{"formula": "Mg5S3Se2", "sg": "R3m, #160", "xc": "DFT (PBE)", "calculated energy band gap [eV]": 2.71}
{"formula": "HfO2", "sg": "P42/nmc", "case": "-1.5% biaxial strain in the (110) plane", "xc": "GW (G0W0@LDA)", "calculated energy band gap [eV]": 6.42, "experimental value": "unstrained HfO2 (phase not stated): band gap 5.8 eV (approximate)"}
{"formula": "SbO", "sg": "Pm-3m, #221", "xc": "DFT-LDA", "calculated energy band gap [eV]": 0.00}
{"formula": "Mg3CdZn4O8", "sg": "Pm", "xc": "HSE06 hybrid DFT", "calculated energy band gap [eV]": 2.82}
{"formula": "BaMnAsCl", "sg": "Cm", "xc": "HSE06 hybrid DFT", "calculated energy band gap [eV]": 1.73}
{"formula": "IrAl3", "sg": "P63/mmc, #194", "xc": "DFT (PBE)", "calculated energy band gap [eV]": 0.00}
{"formula": "GeHfO3", "sg": "Pm-3m, #221", "case": "lattice fixed to that of GeTiO3", "xc": "HSE06 hybrid DFT", "calculated energy band gap [eV]": 2.86}
{"formula": "YInGa4Al2N8", "sg": "Pm, #6", "case": "uniaxial strain ε = +1.2% along [100]", "xc": "GLLB-SC", "calculated energy band gap [eV]": 2.66}
{"formula": "Li3As", "sg": "P63/mmc", "xc": "HSE06@PBE", "calculated energy band gap [eV]": 1.24}
{"formula": "Ru2PtAgAl", "sg": "I4mm, #107", "case": "uniaxial strain ε = +3% along [110]", "xc": "WC", "calculated energy band gap [eV]": 0.00}
{"formula": "ilmenite-type MnGeO3", "xc": "HSE03", "calculated energy band gap [eV]": 3.28}
{"formula": "Sc2BiO4Br", "sg": "P4/mmm, #123", "xc": "HSE06 hybrid DFT", "calculated energy band gap [eV]": 3.48}
{"formula": "wurtzite GaP", "sg": "P63mc, #186", "xc": "DFT-LDA", "calculated energy band gap [eV]": 1.30, "experimental value": "GaP (P63mc): band gap 2.19 eV (nanostructure, film, 10 K, photoluminescence excitation)"}
{"formula": "HfTiMo2", "sg": "P2/m, #10", "case": "P = 1.5 GPa", "xc": "r2SCAN meta-GGA", "calculated energy band gap [eV]": 0.00}
{"formula": "GaAl2Sb2As", "sg": "Imm2, #44", "case": "(001) biaxial strain, ε = +0.5%", "xc": "HSE06@PBE", "calculated energy band gap [eV]": 1.14}
{"formula": "tetragonal rutile SnO2", "xc": "r2SCAN meta-GGA", "calculated energy band gap [eV]": 1.73, "experimental value": "band gap 3.5 eV (approximate)"}